With r2SCAN+D3(BJ), we obtain for Ta substituting for Nb in Nb2WMoSe8 (P-6m2) (1 in 6) an average DOS within approximately ±0.4 eV of the Fermi level of 0.386 states/eV per atom. With PBEsol, we obtain for tetragonal Y2ScZn (P4mm, tetragonal) an average DOS within approximately ±0.4 eV of the Fermi level of 1.251 states/eV per atom. Calculations on orthorhombic CaMn2C2 (Fddd, orthorhombic) with PBEsol+DMFT yield a maximum PM-phase persistent d-shell moment of 0.670 Bohr magnetons, a largest instantaneous d-electron local moment of 1.971 Bohr magnetons and an effective mass enhancement of 1.764. With r²SCAN, we obtain for the (110) surface of LiTl (Pm-3m) (16.9 Å film) a workfunction of 3.52 eV. With r²SCAN, we obtain for the (11-20) face of trigonal In2AlNAs2 (P3m1, trigonal) (7.9 Å film) an average nearest-neighbor distance of 2.283 Å, a film thickness (nucleus to nucleus) of 7.107 Å and a minimum atomic pair distance r_min of 2.082 Å. Calculations on beta-tungsten monoboride with r²SCAN yield a cell volume per atom of 10.3 A^3/atom. Experimentally, WB (I41/amd) has a volume of 10.27 Å³/atom (diffraction). Calculations on a neutral Co monovacancy in tetragonal FeCo2PtNi4 (P4mm, tetragonal) (32-atom cell, from the pure elements) with PET-OMat-S (machine-learned potential) yield a formation energy of 1.59 eV. Calculations on orthorhombic ordered TiMo0.5W0.5Ge2Si2 (C222, orthorhombic) with BLYP (remark: doubtful: it includes the strain energy of another functional's geometry) yield a mixing enthalpy with respect to F222 TiWGe2Si2 and F222 TiMoGe2Si2 of 0.103 meV atom⁻¹. Calculations on a S dopant on a Te site (site 4 of 4) in trigonal Mo3VSe4Te4 (P3m1, trigonal) (25% S) with LDA (remark: doubtful: the moment doesn't fit the electron count, so bands are partly filled on this k-mesh) yield a total spin magnetic moment of the cell of 0.766 Bohr magnetons and a maximum local spin moment of 0.667 Bohr magnetons. With HSE06, we obtain for a neutral Zn-on-Ga antisite defect (4-fold site) in tetragonal ZnGa5O8 (I-4m2, tetragonal) (28-atom cell) an average DOS within approximately ±0.4 eV of the Fermi level of 0.038 states/eV per atom. With r2SCAN-L, we obtain for the (10-10) surface of YZn2Ga (P63/mmc) (11.1 Å film) a workfunction of 3.10 eV. Calculations on tetragonal LuScNiGa (I4/mmm, tetragonal) with PBEsol yield an average DOS within approximately ±0.4 eV of the Fermi level of 0.602 states/eV per atom and a mixing enthalpy with respect to P4/mmm Sc2NiGa and P4/mmm Lu2NiGa of 12.50 meV atom⁻¹. Calculations on orthorhombic PtCo4Ni3 (Pmm2, orthorhombic) with r²SCAN yield a cell volume per atom of 11.4 A^3/atom. With PBEsol, we obtain for a thin (0001)-oriented layer of cobalt sesquiselenide (about 10 Å thick, with Mn for the outermost Co) (remark: doubtful: a label or description may not fit the structure that was computed) a maximum local spin moment of 2.757 Bohr magnetons. With r2SCAN+rVV10, we obtain for the (10-10) face of hexagonal ZrNi2Sn (P63/mmc, hexagonal) (7.3 Å film) an average DOS within approximately ±0.2 eV of the Fermi level of 0.849 states/eV per atom. Calculations on tetragonal Ni6InSb (P4/mmm, tetragonal) with r2SCAN+rVV10 yield an average DOS within approximately ±0.4 eV of the Fermi level of 0.780 states/eV per atom.